Computed values

compound; symmetry; system; method; remark; top optical phonon [cm-1]; observed
CoHgC4N4Se3S; P1, No. 1; at the lattice parameters of CdHgC4N4Se3S; PBEsol; without LO-TO splitting; 2111; -
Mg2SrBr6; P-62m, No. 189; -; PBEsol; without LO-TO splitting; 229; -
strontium orthostannate (Sr2SnO4); Cmce, No. 64; -; r²SCAN; without LO-TO splitting; 766; -
SnMo2S5Se; Cm, No. 8; under biaxial strain of -3% in the (001) plane, other dimensions fixed; rVV10; without LO-TO splitting; 436; -
SrHSCl; P63mc, No. 186; -; r²SCAN; without LO-TO splitting; 2727; -
AgCuMn2O4; P-6m2, No. 187; -; PET-OMat-S (machine-learned potential); "not the ground state; without LO-TO splitting"; 613; -
ZrRu2Sn; Fm-3m; +1% biaxial strain in the (001) plane, other dimensions held; MACE-MPA-0 (machine-learned potential); without LO-TO splitting; 205; -
Ba3Y2S6; I4/mmm, No. 139; -; r2SCAN+D3(BJ); without LO-TO splitting; 375; -
lithium nitrate (LiNO3); R-3c, No. 167; -; SevenNet-l3i5 (machine-learned potential); without LO-TO splitting; 1351; highest zone-centre phonon 1385 cm⁻¹ (single crystal, polarized Raman spectroscopy)
ZnSiO3; P-1; -; PBEsol; without LO-TO splitting; 939; -
Sn2PtS3Se3; Cm, No. 8; pressurized to 3 GPa; rVV10; without LO-TO splitting; 308; -
Ti4RhAu; P4/mmm, No. 123; -; MACE-MPA-0 (machine-learned potential); without LO-TO splitting; 315; -